DFT results

Task: estimate the r2SCAN+U result for In3VO6 (R-3) (remark: the magnetic order is undecided).
Answer: maximum on-site magnetic moment 1.57 μ_B, magnetic polarization J 0.19 T and FM stabilisation energy against the most favourable competing order 0.0 meV per magnetic atom

In the lab, B2 Gd3 Ni7 (P63/mmc) shows a saturation moment per atom of 1.74 μB (4.2 K, at 7 T).
Q: What does DFT (r2SCAN) give for B2 Gd3 Ni7 (P6$_3$/mmc, no. 194) (remark: the magnetic order is undecided)?
A: The maximum on-site magnetic moment is 7.12 μ_B, the magnetic polarization J is 0.53 T, the absolute spin polarisation at the Fermi level is 9 % and the FM stabilisation energy against the most favourable competing order is -4 meV per magnetic atom.

Task: estimate the r2SCAN+rVV10 result for In2 Sb1 Ti5 (Fmmm, no. 69).
Answer: maximum on-site magnetic moment 0.76 μ_B, magnetic polarization J 0.00 T, absolute spin polarisation at the Fermi level 0.00 % and FM stabilisation energy against the most favourable competing order -20 meV per magnetic atom

Task: estimate the DFT (r2SCAN) result for CoHf2N2 (I4/mmm).
Answer: maximum on-site magnetic moment 1.03 μ_B, magnetic polarization J 0.157 T, absolute spin polarisation at the Fermi level 80 % and FM stabilisation energy against the most favourable competing order 18 meV per magnetic atom

Task: estimate the DFT (r2SCAN) result for In1 Ti2 Zn2 (I4/mmm, no. 139).
Answer: maximum on-site magnetic moment 0.90 μ_B, magnetic polarization J 0.00 T, absolute spin polarisation at the Fermi level 0.00 % and FM stabilisation energy against the most favourable competing order -10 meV per magnetic atom

Experimentally, Fe2 Gd1 (Fd-3m) has a saturation magnetisation of 0.51 T (MgCu2 type, 298 K).
Q: What does DFT (PBEsol) give for Fe2 Gd1 (Fd$\bar{3}$m, no. 227)?
A: The maximum on-site magnetic moment is 7.20 μ_B, the magnetic polarization J is 1.06 T, the absolute spin polarisation at the Fermi level is 5 % and the FM stabilisation energy against the most favourable competing order is -86 meV per magnetic atom.

Task: estimate the DFT (r2SCAN) result for Hf2 Mn1 Si2 (C2/m, no. 12).
Answer: maximum on-site magnetic moment 2.60 μ_B, magnetic polarization J 0.00 T, absolute spin polarisation at the Fermi level 0.00 % and FM stabilisation energy against the most favourable competing order -10 meV per magnetic atom

Task: estimate the r2SCAN+rVV10 result for CuC$_6$N$_2$H$_{16}$Br$_4$ (P$\bar{1}$, no. 2) (remark: the magnetic order is undecided).
Answer: maximum on-site magnetic moment 0.51 μ_B, magnetic polarization J 0.00 T and FM stabilisation energy against the most favourable competing order 0.0 meV per magnetic atom

Task: estimate the DFT (r2SCAN) result for Mn4 Si2 Tm1 (Cmmm, no. 65) (remark: 4f moments left out).
Answer: maximum on-site magnetic moment 3.39 μ_B, magnetic polarization J 0.00 T and absolute spin polarisation at the Fermi level 0.00 %

Q: What does DFT (r2SCAN) give for Cr5 Ga1 Se8 (C2/m, no. 12)?
A: The maximum on-site magnetic moment is 2.96 μ_B, the magnetic polarization J is 0.58 T and the FM stabilisation energy against the most favourable competing order is 6 meV per magnetic atom.

Task: estimate the DFT (r2SCAN) result for Al3 Cr1 (I4/mmm, no. 139).
Answer: maximum on-site magnetic moment 2.74 μ_B, magnetic polarization J 0.00 T, absolute spin polarisation at the Fermi level 0.00 % and FM stabilisation energy against the most favourable competing order -198 meV per magnetic atom

Q: What does DFT (r2SCAN) give for Mn4 P2 Y1 (P4$_2$/mnm, no. 136)?
A: The maximum on-site magnetic moment is 3.00 μ_B, the magnetic polarization J is 0.00 T, the absolute spin polarisation at the Fermi level is 0.00 % and the FM stabilisation energy against the most favourable competing order is -181 meV per magnetic atom.

Q: What does DFT (r2SCAN) give for CrVS3 (P-1)?
A: The maximum on-site magnetic moment is 2.81 μ_B, the magnetic polarization J is 0.27 T, the absolute spin polarisation at the Fermi level is 100 % and the FM stabilisation energy against the most favourable competing order is -41 meV per magnetic atom.

Q: What does r2SCAN+U+rVV10 give for Ag1 Co1 F6 (P$\bar{1}$, no. 2)?
A: The maximum on-site magnetic moment is 2.97 μ_B, the magnetic polarization J is 0.00 T and the FM stabilisation energy against the most favourable competing order is -3 meV per magnetic atom.

Task: estimate the DFT (r2SCAN) result for ZrBe (Cmcm) (remark: the magnetic order is undecided).
Answer: maximum on-site magnetic moment 0.23 μ_B, magnetic polarization J 0.21 T, absolute spin polarisation at the Fermi level 3 % and FM stabilisation energy against the most favourable competing order -1 meV per magnetic atom

As measured, ZrFe6Ge6 (P6/mmm) has an ordered moment of 1.96 μB (for Fe, 2 K, powder neutron diffraction).
Task: estimate the DFT (r2SCAN) result for ZrFe6Ge6 (P6/mmm).
Answer: maximum on-site magnetic moment 2.54 μ_B, magnetic polarization J 0.00 T, absolute spin polarisation at the Fermi level 0.00 % and FM stabilisation energy against the most favourable competing order -33 meV per magnetic atom